Comparing methods with experiment: volume

Sr4Bi6Se13 (P21/m)
- calculated, r2SCAN+rVV10: 29.01 Å³/atom
- expt.: 28.90 Å³/atom (293 K, diffraction)

LiSrAs (Pnma)
- calculated, DFT-HSE06: 23.13 Å³/atom
- calculated, DFT-PBEsol: 22.5 Å³/atom
- calculated, HSE06+D3: 21.44 Å³/atom
- calculated, WC: 22.78 Å³/atom
- calculated, MACE-MPA-0 (machine-learned potential): 23.31 Å³/atom
- calculated, r2SCAN+rVV10: 22.9 Å³/atom
- calculated, DFT-r2SCAN: 23.21 Å³/atom
- calculated, DFT-PBE: 23.46 Å³/atom
- expt.: 23.13 Å³/atom (295 K, diffraction)

NaMo2(PO4)3 (R-3c)
- calculated, r2SCAN+rVV10: 13.21 Å³/atom
- expt.: 13.14 Å³/atom (diffraction)

Sn2IF3 (Cmcm)
- calculated, PET-MAD-S 1.6 (machine-learned potential): 22.9 Å³/atom
- calculated, DFT-HSE06: 23.59 Å³/atom
- calculated, DFT-r2SCAN: 23.05 Å³/atom
- calculated, DFT-PBEsol: 21.79 Å³/atom
- calculated, DFT (LDA): 20.8 Å³/atom
- calculated, r2SCAN+rVV10: 22.01 Å³/atom
- calculated, PBEsol+D3: 21.78 Å³/atom
- calculated, r2SCAN+SOC: 23.06 Å³/atom
- expt.: 22.97 Å³/atom (diffraction)

zircon-type ErVO4
- calculated, DFT-HSE06: 12.94 Å³/atom
- calculated, DFT-r2SCAN: 12.94 Å³/atom
- calculated, PBE0: 12.93 Å³/atom
- calculated, PET-OMat-S (machine-learned potential): 13.46 Å³/atom
- calculated, DFT-PBE: 13.3 Å³/atom
- calculated, DFT (LDA): 12.43 Å³/atom
- calculated, r2SCAN+D4: 12.86 Å³/atom
- calculated, DFT-PBEsol: 12.82 Å³/atom
- expt.: 13.17 Å³/atom (diffraction)

L21 Ni2MnIn
- calculated, DFT-PBE: 13.91 Å³/atom
- calculated, PBE+D3: 13.46 Å³/atom
- calculated, DFT-r2SCAN: 13.68 Å³/atom
- calculated, vdW-DF-cx: 13.35 Å³/atom
- calculated, DFT-PBEsol: 13.22 Å³/atom
- calculated, r2SCANh: 14.04 Å³/atom
- calculated, DFT-HSE06: 14.3 Å³/atom
- calculated, BEEF-vdW: 14.28 Å³/atom
- expt.: 14.01 Å³/atom (diffraction)
- expt.: 13.96 Å³/atom (diffraction)

Cs2Hg6S7 (P42nm)
- calculated, DFT-PBEsol: 26.97 Å³/atom
- calculated, r2SCAN+D3: 27.43 Å³/atom
- calculated, DFT-PBE: 29.16 Å³/atom
- calculated, vdW-DF2: 31.62 Å³/atom
- calculated, DFT-r2SCAN: 28.07 Å³/atom
- calculated, DFT (LDA): 25.82 Å³/atom
- calculated, r2SCAN+rVV10: 27.29 Å³/atom
- calculated, SCAN: 27.73 Å³/atom
- expt.: 27.62 Å³/atom (215 K, diffraction)

C4H8N2O3 (P21/c)
- calculated, r2SCAN+rVV10: 8.02 Å³/atom
- expt.: 8.33 Å³/atom (100 K, diffraction)